Computed values

Calculations on the (001) surface of CaCu2In in Pmma (14.3 Å film) with r²SCAN yield a surface energy of 0.69 J/m².
Calculations on a W$_{\mathrm{U}}$ center in cubic MnUBa$_2$O$_6$ in Fm$\bar{3}$m (1 in 4) with GGA-PBEsol yield a substitution energy of 2.87 eV.
With GGA-PBEsol, we obtain for MnZn11Ga in Cm (remark: doubtful: the cell and its end members may not have kept one structure) an energy of mixing from MnGa12 and MnZn12 in the Im-3 structure of -10.59 meV/atom.
Calculations on the rhombohedral ZnHf$_2$C (11$\bar{2}$0) surface in R$\bar{3}$m (8.1 Å film) with r²SCAN yield a mean distance to the nearest neighbour of 2.340 Å, a distance between the film's outermost nuclei of 6.444 Å and a shortest distance between two atoms of 2.120 Å.
Experiment gives Al2O3 (C2/m) a band gap of 7.4 eV (θ). With evGW0@r2SCAN, we obtain for theta-Al$_2$O$_3$ in C2/m a calculated widest gap near the Fermi level of 7.690 eV and a calculated gap between filled and empty levels of 7.690 eV.
Calculations on a (010) film of Co$_3$RbO$_6$ (about 13 Å thick (on the ordered crystal's own axes), with Rh for the outermost Co) with r²SCAN yield a work function of 4.58 eV.
In experiments on RbSmSe2 (R-3m), the volume is 31.26 Å³/atom (153 K, diffraction). With SevenNet-0 (machine-learned potential), we obtain for RbSmSe2 in R-3m a volume of 32.7 Å³ per atom.
Calculations on a (10-10) film of Hf2Ni4ZnGa (about 10 Å thick, with Pt for the outermost Ni) with MS-B86bl yield a work function of 4.09 eV.
Calculations on the monoclinic PtLa$_2$Si$_2$ (010) surface in C2/m (6.4 Å film) with HSE yield a calculated band gap of 0.00 eV.
With SCAN+rVV10, we obtain for a Be$_{\mathrm{Pd}}$ center in cubic InPd$_3$ in Pm$\bar{3}$m (1 in 24) (remark: doubtful: it includes the strain energy of another functional's geometry) a substitution energy of -0.46 eV.
Calculations on MgZr3Ti2 in P4/mmm with GGA-PBEsol yield a lowest optical phonon at the zone centre (negative if imaginary) of 66.60 cm⁻¹.
With r2SCAN+SOC, we obtain for the tetragonal Au$_5$MgSr (100) surface in I$\bar{4}$m2 (10.7 Å film) (remark: doubtful: it includes the strain energy of another functional's geometry) a surface energy of 1.02 J/m².
Calculations on the orthorhombic AlAu$_2$Ca (100) surface in Pnma (7.5 Å film) with r2SCAN+SOC yield a work function of 4.23 eV.
Calculations on tetragonal Ag$_5$CuAu$_2$ in I4/mmm with r2SCAN+SOC (remark: doubtful: it includes the strain energy of another functional's geometry) yield an energy of mixing from AuCu3 and AuAg3 in the Pm-3m structure of 42.82 meV/atom.
With r2SCAN+rVV10, we obtain for a Hf$_{\mathrm{Zn}}$[0] center in tetragonal HfZnN$_2$ in I$\bar{4}$2d (32-atom cell) (remark: doubtful: the moment doesn't fit the electron count, so bands are partly filled on this k-mesh) a net spin moment of the cell of 1.763 μB and a largest spin moment on one atom of 0.129 μB.
With HSE, we obtain for monoclinic CuSrGe$_2$ in P2$_1$/m a density of states within about 0.4 eV of the Fermi level of 0.268 states/eV per atom.
Calculations on a V$_{\mathrm{Sb}}$[0] center (site 7 of 7) in monoclinic AlGa$_5$InSb$_7$ in Cm (42-atom cell) with GGA-PBEsol yield a calculated gap between filled and empty levels of 0.000 eV.
With HSE, we obtain for the (10-10) surface of Zn6Se5Te in P31m (18.1 Å film) a calculated smallest direct gap of 2.582 eV.
With HSE, we obtain for a Se$_{\mathrm{P}}$ center in rhombohedral La$_8$P$_3$NS$_3$ in R$\bar{3}$m (1 in 6) a density of states within about 0.4 eV of the Fermi level of 0.526 states/eV per atom.
With r2SCAN+D3(BJ), we obtain for orthorhombic AlGaSe$_3$ in Cmc2$_1$ a formation energy of -0.76 eV per atom.
With r2SCAN+D3(BJ), we obtain for orthorhombic Au$_4$K$_2$AsPSe$_8$ in P222 (remark: doubtful: it includes the strain energy of another functional's geometry) a formation energy of -0.37 eV per atom.
Calculations on a Ti$_{\mathrm{Mn}}$ center in L12 Ni$_3$Mn in Pm$\bar{3}$m (1 in 8) with PET-OMat-S (machine-learned potential) yield a substitution energy of -1.14 eV.
Calculations on orthorhombic Cu$_5$Pd$_6$V in Cmmm with optPBE-vdW (remark: doubtful: it includes the strain energy of another functional's geometry) yield a formation energy of -0.15 eV per atom.
Calculations on trigonal Ti$_6$N$_2$O in P$\bar{3}$1m with GGA-PBEsol yield a formation energy of -1.59 eV per atom.
With HSE, we obtain for a V$_{\mathrm{Ba}}$[0] center (site 2 of 2) in rhombohedral NiBa$_2$P in R3m (28-atom cell) a density of states within about 0.4 eV of the Fermi level of 0.466 states/eV per atom.
With rev-vdW-DF2, we obtain for HfSe3 in P21/m a volume of 23.8 Å³ per atom.
Calculations on Be2Ge2PAs3 in C2 with r²SCAN yield a hole mass (harmonic mean over directions) of 0.205 m_e, a shear modulus (Hill average) of 60.97 GPa, a Young's modulus (Hill average) of 146.1 GPa, a Poisson's ratio (Hill average) of 0.198, a longitudinal speed of sound in a polycrystal of 5.977 km/s and a transverse speed of sound in a polycrystal of 3.668 km/s.
With DFT-LDA, we obtain for a sheet of monoclinic InBiSb$_2$Te$_6$ in Pm (2 layers) (remark: doubtful) an ionization energy of 4.93 eV.
Calculations on RhCo2Ni2Al5 in P4/mmm with GGA-PBEsol yield a formation energy of -0.72 eV per atom.
With sX-LDA, we obtain for monoclinic ordered HfPtS$_{1.5}$Se$_{2.5}$ in Cm (remark: doubtful) an electron effective mass of 0.41 electron masses.
Calculations on tetragonal Cu$_2$Pt$_2$Y in I4/mmm with mTASK yield a density of states within about 0.2 eV of the Fermi level of 0.282 states/eV per atom.
With HISS, we obtain for tetragonal PtTe in P4$_2$/mmc (remark: doubtful) a calculated smallest direct gap of 1.838 eV.